DFT results

According to r²SCAN, GdHg$_3$Tl$_2$ [No. 182] has a largest atomic moment of 7.28 μB, a magnetisation of 0.00 T, a size of the spin polarisation at Fermi level of 0.0 % and a lead of parallel spins over the best other order of -6 meV per magnetic atom.

According to r²SCAN, Zr2BeSiSb2 [P-4m2] (remark: the magnetic order is undecided) has a largest atomic moment of 0.22 μB, a magnetisation of 0.09 T, a size of the spin polarisation at Fermi level of 3 % and a lead of parallel spins over the best other order of 1 meV per magnetic atom.

According to r²SCAN, CsFeRuAs$_2$ [No. 51] has a largest atomic moment of 2.98 μB, a magnetisation of 0.00 T, a size of the spin polarisation at Fermi level of 0.0 % and a lead of parallel spins over the best other order of -341 meV per magnetic atom.

According to r²SCAN+U, FeNb$_2$O$_6$ [No. 1] has a largest atomic moment of 3.40 μB, a magnetisation of 0.00 T and a lead of parallel spins over the best other order of -2 meV per magnetic atom. Experiment gives FeNb2O6 (Pbcn) an ordered moment of 3.87 μB (for Fe, 4.2 K).

According to r²SCAN+U+rVV10, CsTi$_2$BrCl$_4$ [No. 65] has a largest atomic moment of 1.50 μB, a magnetisation of 0.00 T and a lead of parallel spins over the best other order of -87.7 meV per magnetic atom.

According to r²SCAN+U, La2NiMnO6 [I4/m] has a largest atomic moment of 2.73 μB, a magnetisation of 0.50 T and a lead of parallel spins over the best other order of 29 meV per magnetic atom. When La2NiMnO6 (P21/c) is measured, the saturation moment per atom is 0.439 μB (polycrystal, 5 K, magnetization up to 5 T). When La2NiMnO6 (double perovskite) is measured, the ordered moment is 3 μB (ceramic, for Mn, neutron diffraction).

According to r²SCAN+rVV10, Mn$_3$O$_4$(OH)$_4$ [No. 1] has a largest atomic moment of 2.34 μB, a magnetisation of 0.31 T and a lead of parallel spins over the best other order of -46 meV per magnetic atom.

According to r²SCAN+U, MnCrGeO6 [C2/m] has a largest atomic moment of 2.58 μB, a magnetisation of 0.00 T and a lead of parallel spins over the best other order of -7.4 meV per magnetic atom.